DFT results

Task: estimate the HSE06 result for C<sub>11</sub>H<sub>8</sub>FNO (P-1).
Answer: calculated E<sub>g</sub>^dir 3.51 eV and calculated E<sub>g</sub>^SOC 3.41 eV

Q: What does HSE06 give for Na<sub>4</sub>CdP<sub>2</sub> (R-3m)?
A: The calculated E<sub>g</sub>^dir is 1.61 eV and the calculated E<sub>g</sub>^SOC is 1.44 eV.

Task: estimate the HSE06 result for C<sub>13</sub>H<sub>16</sub>N<sub>2</sub>O<sub>3</sub> (P-1).
Answer: calculated E<sub>g</sub>^dir 4.10 eV and calculated E<sub>g</sub>^SOC 4.06 eV

Task: estimate the HSE06 result for InZrF5 (C2/c).
Answer: calculated E<sub>g</sub>^dir 4.31 eV and calculated E<sub>g</sub>^SOC 4.29 eV

Task: estimate the r²SCAN+U result for CeTa<sub>2</sub>VO<sub>8</sub> (C2/m).
Answer: calculated E<sub>g</sub>^dir 0.11 eV and calculated E<sub>g</sub>^SOC 0.07 eV

Q: What does HSE06 give for SrPb2O2Cl2 (C2/m)?
A: The calculated E<sub>g</sub>^dir is 3.49 eV, the calculated E<sub>g</sub>^SOC is 3.27 eV and the calculated minimum direct band gap with spin-orbit coupling is 3.37 eV.

Task: estimate the HSE06 result for C<sub>18</sub>H<sub>16</sub>Cl<sub>2</sub>N<sub>4</sub>O<sub>2</sub>S<sub>2</sub> (P-1).
Answer: calculated E<sub>g</sub>^dir 3.45 eV and calculated E<sub>g</sub>^SOC 3.39 eV

Q: What does r²SCAN+rVV10 give for NaAu<sub>3</sub>ZrSe<sub>4</sub> (P-43m)?
A: The calculated E<sub>g</sub>^dir is 0.48 eV and the calculated E<sub>g</sub>^SOC is 0.25 eV.

Q: What does HSE06 give for K<sub>2</sub>UPuN<sub>4</sub> (P2/m)?
A: The calculated E<sub>g</sub>^dir is 1.92 eV.

Q: What does r²SCAN+rVV10 give for Cs3BS3 (P21/c)?
A: The calculated E<sub>g</sub>^dir is 2.83 eV.

Task: estimate the HSE06 result for Na<sub>2</sub>Mn<sub>2</sub>(C<sub>2</sub>O<sub>4</sub>)(SO<sub>3</sub>)<sub>2</sub>·2H<sub>2</sub>O (C2/c).
Answer: calculated E<sub>g</sub>^dir 3.73 eV

Task: estimate the r²SCAN+rVV10 result for RbLiSnS<sub>2</sub> (C2/m).
Answer: calculated E<sub>g</sub>^dir 1.98 eV and calculated E<sub>g</sub>^SOC 1.67 eV

Task: estimate the HSE06 result for CsPuCl<sub>6</sub> (P-31c).
Answer: calculated E<sub>g</sub>^dir 2.28 eV

Task: estimate the HSE06 result for Ga<sub>2</sub>GePo (I-42d).
Answer: calculated E<sub>g</sub>^dir 0.21 eV and calculated E<sub>g</sub>^SOC 0.00 eV

Task: estimate the HSE06 result for NiGa<sub>2</sub>O<sub>4</sub> (R3m).
Answer: calculated E<sub>g</sub>^dir 2.95 eV
Experiment gives NiGa2O4 (alloy, Fd-3m) a band gap of 3.8 eV (film, spectroscopic ellipsometry).

Q: What does HSE06 give for CaCdPH (P6<sub>3</sub>mc)?
A: The calculated E<sub>g</sub>^dir is 2.32 eV and the calculated E<sub>g</sub>^SOC is 1.87 eV.

Task: estimate the HSE06 result for tetragonal CsPbBr<sub>3</sub>.
Answer: calculated E<sub>g</sub>^dir 2.37 eV, calculated E<sub>g</sub>^SOC 1.34 eV and calculated minimum direct band gap with spin-orbit coupling 1.34 eV

Task: estimate the r²SCAN+rVV10 result for Cs<sub>2</sub>Bi<sub>2</sub>ZnSe<sub>5</sub> (Pnma).
Answer: calculated E<sub>g</sub>^dir 1.79 eV and calculated E<sub>g</sub>^SOC 1.13 eV

Task: estimate the HSE06 result for Na<sub>3</sub>NdTb<sub>2</sub>Se<sub>6</sub> (C2/m) (remark: 4f levels left out).
Answer: calculated E<sub>g</sub>^dir 3.02 eV

Q: What does HSE06 give for Na<sub>2</sub>LaBiO<sub>4</sub> (P2/m)?
A: The calculated E<sub>g</sub>^dir is 3.25 eV, the calculated E<sub>g</sub>^SOC is 2.39 eV and the calculated minimum direct band gap with spin-orbit coupling is 2.88 eV.

Task: estimate the HSE06 result for CsCu<sub>3</sub>O<sub>2</sub> (P-3m1).
Answer: calculated E<sub>g</sub>^dir 2.94 eV and calculated E<sub>g</sub>^SOC 2.77 eV

Q: What does HSE06 give for NaSbTeSe (R3m)?
A: The calculated E<sub>g</sub>^dir is 1.62 eV, the calculated E<sub>g</sub>^SOC is 1.12 eV and the calculated minimum direct band gap with spin-orbit coupling is 1.40 eV.

Task: estimate the HSE06 result for KNaNbOF<sub>5</sub> (Pna2<sub>1</sub>).
Answer: calculated E<sub>g</sub>^dir 6.53 eV and calculated E<sub>g</sub>^SOC 6.51 eV

Q: What does HSE06 give for BiCoPtO<sub>6</sub> (P-31c)?
A: The calculated E<sub>g</sub>^dir is 0.19 eV, the calculated E<sub>g</sub>^SOC is 0.13 eV and the calculated minimum direct band gap with spin-orbit coupling is 0.13 eV.

Task: estimate the HSE06 result for MgCdP2O7 (C2).
Answer: calculated E<sub>g</sub>^dir 6.25 eV and calculated E<sub>g</sub>^SOC 5.77 eV

Task: estimate the r²SCAN+rVV10 result for Ba<sub>2</sub>Cr<sub>4</sub>GeSe<sub>10</sub> (P-1).
Answer: calculated E<sub>g</sub>^dir 0.85 eV
Experimentally, Ba2Cr4GeSe10 (P-1) has a band gap of 0.64 eV (triclinic).

Task: estimate the r2SCAN result for Y<sub>2</sub>O<sub>2</sub>Se (P6<sub>3</sub>/mmc).
Answer: calculated E<sub>g</sub>^dir 2.70 eV

Task: estimate the HSE06 result for C<sub>8</sub>H<sub>12</sub>Br<sub>2</sub>Se (C2/c).
Answer: calculated E<sub>g</sub>^dir 3.52 eV and calculated E<sub>g</sub>^SOC 3.52 eV

Task: estimate the HSE06 result for RbBe<sub>2</sub>MnCl<sub>8</sub> (P-1).
Answer: calculated E<sub>g</sub>^dir 1.21 eV

Q: What does HSE06 give for KSrP (Pnma)?
A: The calculated E<sub>g</sub>^dir is 2.03 eV and the calculated E<sub>g</sub>^SOC is 1.96 eV.

Q: What does HSE06 give for Na<sub>3</sub>SbO<sub>4</sub> (P2/c)?
A: The calculated E<sub>g</sub>^dir is 4.15 eV, the calculated E<sub>g</sub>^SOC is 4.16 eV and the calculated minimum direct band gap with spin-orbit coupling is 4.16 eV.

Q: What does HSE06 give for NiZrF<sub>6</sub> (Fm-3m)?
A: The calculated E<sub>g</sub>^dir is 6.62 eV.